r²SCAN run on Au8WTa in No. 65 finished: a-axis length = 4.073 Å, lattice parameter b = 20.76 Å, c-axis lattice parameter = 4.076 Å, calculated density = 18.70 g cm⁻³, mean nearest-neighbour distance = 2.859 Å
HSE06 run on chalcopyrite magnesium germanium phosphide, at 1.5 GPa finished: a-axis length = 5.731 Å, c-axis lattice parameter = 10.52 Å, calculated density = 3.055 g cm⁻³, mean nearest-neighbour distance = 2.368 Å, mean P-site bond distance (CN = 4) = 2.419 Å [expt.: MgGeP2 (sphalerite, F-43m) at ambient pressure: density 2.92 g/cm³ (298 K, X-ray)]
r2SCAN+D3(BJ) run on In2Bi2Se5 in P-3m1, -4.5% biaxial strain in the (0001) plane finished: a-axis length = 3.976 Å, c-axis lattice parameter = 17.11 Å, calculated density = 7.393 g cm⁻³, mean nearest-neighbour distance = 2.839 Å, shortest Bi–X distance (X in the first shell) = 2.814 Å, first-shell Bi bond distance (max.) = 3.091 Å
PBEsol run on PdSe2 in Pa-3 finished: a-axis length = 6.151 Å, calculated density = 7.545 g cm⁻³, mean nearest-neighbour distance = 2.490 Å, average distance from Pd to its 6 nearest neighbors = 2.571 Å [expt.: PdSe2 (distorted pyrite-type orthorhombic, Pbca): density 6.77 g/cm³]
r²SCAN run on GaMn3C in No. 221 finished: a-axis length = 3.973 Å, calculated density = 6.531 g cm⁻³, mean nearest-neighbour distance = 2.151 Å, average distance from Ga to its 12 nearest neighbors = 2.809 Å [expt.: a = 3.891 Å (polycrystal, X-ray diffraction)]
r²SCAN run on Na2LiInBr2Cl4 in P1, -1.6% uniaxial strain along [100] finished: a-axis length = 6.606 Å, lattice parameter b = 6.734 Å, c-axis lattice parameter = 7.694 Å, calculated density = 2.958 g cm⁻³, mean nearest-neighbour distance = 2.593 Å, shortest Br–X distance (X in the first shell) = 2.638 Å
HSE06 run on Pt2PbSrBa2O6 in No. 8, -0.8% biaxial strain in the (010) plane finished: a-axis length = 13.55 Å, lattice parameter b = 4.019 Å, c-axis lattice parameter = 7.492 Å, calculated density = 8.944 g cm⁻³, mean nearest-neighbour distance = 2.197 Å, shortest O–X distance (X in the first shell) = 2.020 Å
r²SCAN run on Zn2AgAu2Ca in No. 164 finished: a-axis length = 4.464 Å, c-axis lattice parameter = 6.650 Å, calculated density = 9.732 g cm⁻³, mean nearest-neighbour distance = 2.731 Å
r2SCAN+D3(BJ) run on WNbSSe3 in No. 156 finished: a-axis length = 3.347 Å, c-axis lattice parameter = 12.75 Å, calculated density = 7.327 g cm⁻³, mean nearest-neighbour distance = 2.519 Å
PBEsol run on alpha-AgGaO2 in R-3m finished: a-axis length = 2.988 Å, c-axis lattice parameter = 18.52 Å, calculated density = 7.293 g cm⁻³, mean nearest-neighbour distance = 2.018 Å, average distance from Ag to its 2 nearest neighbors = 2.078 Å [expt.: a = 2.989, c = 18.534 Å (3-layer polytype, powder)]
PBEsol run on Ti4Si3GeTe4 in No. 121 finished: a-axis length = 5.084 Å, calculated density = 6.399 g cm⁻³, mean nearest-neighbour distance = 2.660 Å
r²SCAN run on TaNbAs2 in Imm2 finished: a-axis length = 3.443 Å, lattice parameter b = 3.456 Å, c-axis lattice parameter = 11.75 Å, calculated density = 10.06 g cm⁻³, mean nearest-neighbour distance = 2.617 Å
r²SCAN run on TiNbWAl in Cmm2 finished: a-axis length = 4.633 Å, lattice parameter b = 4.634 Å, c-axis lattice parameter = 6.134 Å, calculated density = 8.866 g cm⁻³, mean nearest-neighbour distance = 2.756 Å, average distance from Nb to its 14 nearest neighbors = 2.970 Å
HSE06 run on CoZn2MnSe4 in No. 111, +0.75% uniaxial strain along [001] finished: a-axis length = 5.788 Å, c-axis lattice parameter = 5.827 Å, calculated density = 4.769 g cm⁻³, mean nearest-neighbour distance = 2.522 Å, shortest Se–X distance (X in the first shell) = 2.515 Å, first-shell Se bond distance (max.) = 2.545 Å
PBEsol run on Pt4Fe in No. 12 finished: a-axis length = 4.726 Å, lattice parameter b = 2.736 Å, c-axis lattice parameter = 11.29 Å, calculated density = 19.21 g cm⁻³, mean nearest-neighbour distance = 2.653 Å, average distance from Fe to its 12 nearest neighbors = 2.667 Å
r²SCAN run on TlAuI2 in C2/m, -0.5% uniaxial strain along [001] (remark: doubtful: two programs disagree under PBEsol) finished: a-axis length = 9.633 Å
PBEsol run on Pd2ZrCeSb2 in No. 12, -1.5% uniaxial strain along [11-20] finished: a-axis length = 7.933 Å, lattice parameter b = 4.487 Å, c-axis lattice parameter = 7.090 Å, calculated density = 9.050 g cm⁻³, mean nearest-neighbour distance = 2.785 Å, shortest Pd–X distance (X in the first shell) = 2.664 Å
HSE06 run on Ge5Si3 in No. 8, +1% biaxial strain in the (010) plane finished: a-axis length = 13.22 Å, lattice parameter b = 3.933 Å, c-axis lattice parameter = 6.906 Å, calculated density = 4.200 g cm⁻³, mean nearest-neighbour distance = 2.421 Å, shortest Si–X distance (X in the first shell) = 2.412 Å
HSE06 run on M-yttrium tantalate in No. 15, at 4.5 GPa finished: a-axis length = 6.917 Å, lattice parameter b = 10.82 Å, c-axis lattice parameter = 5.018 Å, calculated density = 7.766 g cm⁻³, mean nearest-neighbour distance = 1.951 Å, shortest O–X distance (X in the first shell) = 1.854 Å [expt.: YTaO4 (C2/c): b = 10.922 Å (powder X-ray diffraction, on the paper's own axes); YTaO4 (phase not stated) at ambient pressure: density 7.5 g/cm³ (Nb-activated phosphor)]
r2SCAN+rVV10 run on MoCl6 in No. 148, at 8 GPa finished: a-axis length = 5.562 Å, c-axis lattice parameter = 15.39 Å, calculated density = 3.728 g cm⁻³, mean nearest-neighbour distance = 2.269 Å, first-shell ⟨d⟩ at the Cl site = 2.269 Å
r²SCAN run on PtPd2V in No. 123 finished: a-axis length = 3.860 Å, c-axis lattice parameter = 3.924 Å, calculated density = 13.03 g cm⁻³, mean nearest-neighbour distance = 2.729 Å, shortest V–X distance (X in the first shell) = 2.729 Å, first-shell V bond distance (max.) = 2.752 Å
HSE06 run on SnZn3Te4 in No. 121 finished: a-axis length = 6.432 Å, c-axis lattice parameter = 12.70 Å, calculated density = 5.214 g cm⁻³, mean nearest-neighbour distance = 2.727 Å
HSE06+D3 run on Sc2H2ClBr3 in No. 156 finished: a-axis length = 3.556 Å, c-axis lattice parameter = 13.95 Å, calculated density = 3.991 g cm⁻³, mean nearest-neighbour distance = 2.388 Å
r²SCAN run on η-AuSn4 in Ccce, +1.5% uniaxial strain along [100] finished: a-axis length = 6.587 Å, lattice parameter b = 11.93 Å, c-axis lattice parameter = 6.519 Å, calculated density = 8.714 g cm⁻³, mean nearest-neighbour distance = 2.898 Å, shortest Au–X distance (X in the first shell) = 2.898 Å [expt.: AuSn4 (Ccce): a = 6.516 Å (298 K, Bond X-ray diffractometry, on the paper's own axes); unstrained AuSn4 (η, PtSn4 type, Aea2): density 9.2 g/cm³]
r²SCAN run on L10 FePt in P4/mmm finished: a-axis length = 2.730 Å, c-axis lattice parameter = 3.734 Å, calculated density = 14.97 g cm⁻³, mean nearest-neighbour distance = 2.686 Å, shortest Fe–X distance (X in the first shell) = 2.686 Å, first-shell Fe bond distance (max.) = 2.730 Å [expt.: a = 2.719, c = 3.722 Å (CuAu type (L1_0), primitive tetragonal cell, c/a = 1.369); FePt (tetraferroplatinum, tetragonal, P4/mmm): density 15.16 g/cm³]
r²SCAN run on Ga2AuLa in No. 166 finished: a-axis length = 4.355 Å, c-axis lattice parameter = 16.22 Å, calculated density = 8.886 g cm⁻³, mean nearest-neighbour distance = 2.767 Å, shortest Ga–X distance (X in the first shell) = 2.635 Å, first-shell Ga bond distance (max.) = 3.491 Å
r²SCAN run on 312 MAX phase Ti3C2Ge, -1.6% biaxial strain in the (0001) plane finished: a-axis length = 3.041 Å, c-axis lattice parameter = 17.96 Å, calculated density = 5.547 g cm⁻³, mean nearest-neighbour distance = 2.200 Å, shortest C–X distance (X in the first shell) = 2.071 Å, first-shell C bond distance (max.) = 2.178 Å [expt.: unstrained Ti3C2Ge (312 MAX phase, P63/mmc): density 5.6 g/cm³; unstrained Ti3C2Ge (P63/mmc): a = 3.07, c = 17.76 Å]
r²SCAN run on GaIn5N6 in No. 156 finished: a-axis length = 3.487 Å, c-axis lattice parameter = 16.98 Å, calculated density = 6.763 g cm⁻³, mean nearest-neighbour distance = 2.103 Å
r²SCAN run on GaY2N3 in No. 71 finished: a-axis length = 3.306 Å, lattice parameter b = 4.852 Å, c-axis lattice parameter = 9.795 Å, calculated density = 6.120 g cm⁻³, mean nearest-neighbour distance = 2.273 Å, average distance from Ga to its 6 nearest neighbors = 2.298 Å
r²SCAN run on TiSi3C4 in No. 115, at 4 GPa finished: a-axis length = 3.112 Å, c-axis lattice parameter = 8.939 Å, calculated density = 3.456 g cm⁻³, mean nearest-neighbour distance = 1.896 Å, shortest Ti–X distance (X in the first shell) = 2.007 Å, first-shell Ti bond distance (max.) = 2.007 Å
HSE06 run on rutile SnO2 in P42/mnm, +1.6% uniaxial strain along [110] finished: a-axis length = 4.798 Å, c-axis lattice parameter = 3.170 Å, calculated density = 6.860 g cm⁻³, mean nearest-neighbour distance = 2.059 Å, shortest O–X distance (X in the first shell) = 2.053 Å, first-shell O bond distance (max.) = 2.092 Å [expt.: unstrained SnO2 (P42/mnm): a = 4.72, c = 3.17 Å; unstrained SnO2 (cassiterite (rutile type), P42/mnm): density 6.8 g/cm³]
r²SCAN run on Zn4SSe3 in P-4m2 finished: a-axis length = 3.959 Å, c-axis lattice parameter = 11.18 Å, calculated density = 5.027 g cm⁻³, mean nearest-neighbour distance = 2.413 Å